First-principles data

GaAlIn2SbAs3 in Cm, no. 8 by LDA (remark: without LO-TO splitting) → highest optical phonon frequency at Γ 335 cm-1
InY in Cmcm, no. 63 by PBEsol (remark: without LO-TO splitting) → highest optical phonon frequency at Γ 172 cm-1
SnH4 in C2/c, at 3 GPa by LDA (remark: doubtful: it relaxed to a cell whose proportions differ from the given one's by over 8%; without LO-TO splitting) → highest optical phonon frequency at Γ 1904 cm-1
Cd2PbS2Te in P3m1, on the lattice of Cd2HgS2Te by PBEsol (remark: without LO-TO splitting) → highest optical phonon frequency at Γ 314 cm-1
Ga4BAs5 in I-4m2, -2% uniaxial strain along [100] by GFN1-xTB (tight binding) (remark: without LO-TO splitting) → highest optical phonon frequency at Γ 516 cm-1
Ba3B2Ti3O12 in P-62m, no. 189, (0001) in-plane biaxial strain of -0.8% by r2SCAN (remark: without LO-TO splitting) → highest optical phonon frequency at Γ 1346 cm-1
Cu3Ir4Ge2 in P-3m1, on the lattice of Cu3Co4Ge2 by MACE-MPA-0 (machine-learned potential) (remark: without LO-TO splitting) → highest optical phonon frequency at Γ 306 cm-1
Bi2MgSrRb2 in P-4m2, no. 115, same cell size and shape as Cs2SrMgBi2 by PBE0 (remark: without LO-TO splitting) → highest optical phonon frequency at Γ 174 cm-1
Na2K3RbAs2 in P3m1, no. 156, -3% [11-20] uniaxial strain, lateral dimensions fixed by HSE06 (remark: without LO-TO splitting) → highest optical phonon frequency at Γ 177 cm-1
Sc2InYTe2 in P4mm, no. 99, (001) in-plane biaxial strain of -0.8% by PBEsol (remark: without LO-TO splitting) → highest optical phonon frequency at Γ 268 cm-1
α′-gallium sesquisulfide in Cc, no. 9 by PBEsol (remark: without LO-TO splitting) → highest optical phonon frequency at Γ 393 cm-1 [experimental value: highest zone-centre phonon = 407 cm⁻¹ (powder, Raman scattering)]
RbCl2 in C2/m, on the lattice of CsCl2 by PET-OMAD-S (machine-learned potential) (remark: without LO-TO splitting) → highest optical phonon frequency at Γ 371 cm-1
CdMnIn2F6 in Fm-3m, no. 225, same cell size and shape as In2MnZnF6 by r2SCAN (remark: without LO-TO splitting) → highest optical phonon frequency at Γ 556 cm-1
InScFr2I6 in Fm-3m, no. 225, same cell size and shape as Fr2YInI6 by SOGGA11 (remark: without LO-TO splitting) → highest optical phonon frequency at Γ 184 cm-1
Cu2HfSc3 in P4/mmm, no. 123 by PBEsol (remark: without LO-TO splitting) → highest optical phonon frequency at Γ 220 cm-1
Zn2Ge2P3Sb in C2, no. 5, -2.4% [010] uniaxial strain by PBEsol (remark: without LO-TO splitting) → highest optical phonon frequency at Γ 368 cm-1
Zn4CdO5 in R3m, no. 160 by PBEsol (remark: without LO-TO splitting) → highest optical phonon frequency at Γ 567 cm-1
strontium aluminum niobate in Fm-3m, no. 225 by SevenNet-0 (machine-learned potential) (remark: without LO-TO splitting) → highest optical phonon frequency at Γ 821 cm-1
AgBa2P in R-3m, no. 166 by r2SCAN (remark: without LO-TO splitting) → highest optical phonon frequency at Γ 198 cm-1
Pt2Ta in Immm, no. 71, under an applied pressure of 12 GPa by HSEsol (remark: without LO-TO splitting) → highest optical phonon frequency at Γ 193 cm-1
CaMg3La2 in P4/mmm by PBEsol (remark: without LO-TO splitting) → highest optical phonon frequency at Γ 206 cm-1
HfCdAs2 in R-3m, no. 166, same cell size and shape as MgHfAs2 by r2SCAN (remark: without LO-TO splitting) → highest optical phonon frequency at Γ 212 cm-1
Sn2AgNi2Pd in Cmmm, no. 65, +2.4% equibiaxial strain in (100), other strain components zero by HSE06 (remark: without LO-TO splitting) → highest optical phonon frequency at Γ 214 cm-1
Fe2Mn in Cmcm, no. 63, (100) in-plane biaxial strain of -2.4% by MEAM (force field) (remark: without LO-TO splitting) → highest optical phonon frequency at Γ 273 cm-1
CsBr2 in C2/m, no. 12 by PET-MAD-S 1.6 (machine-learned potential) (remark: without LO-TO splitting) → highest optical phonon frequency at Γ 229 cm-1
KFrF2 in R-3m, no. 166, (0001) in-plane biaxial strain of -2.4% by PBEsol (remark: without LO-TO splitting) → highest optical phonon frequency at Γ 250 cm-1
BiSnCu in F-43m, no. 216 by LDA (remark: without LO-TO splitting) → highest optical phonon frequency at Γ 112 cm-1
L10 iron platinum by PBEsol (remark: without LO-TO splitting) → highest optical phonon frequency at Γ 240 cm-1
NbTiGe2Si2 in F222, no. 22 by PET-MAD-S 1.6 (machine-learned potential) (remark: without LO-TO splitting) → highest optical phonon frequency at Γ 366 cm-1
In2Sc2Se5S in Cm, no. 8 by rVV10 (remark: without LO-TO splitting) → highest optical phonon frequency at Γ 281 cm-1
Zn2HgCd3Te6 in Cm, no. 8 by HSE06 (remark: without LO-TO splitting) → highest optical phonon frequency at Γ 176 cm-1
Nb2PdSi2 in Immm, +0.75% uniaxial strain along [100] by PET-OMat-S (machine-learned potential) (remark: without LO-TO splitting) → highest optical phonon frequency at Γ 465 cm-1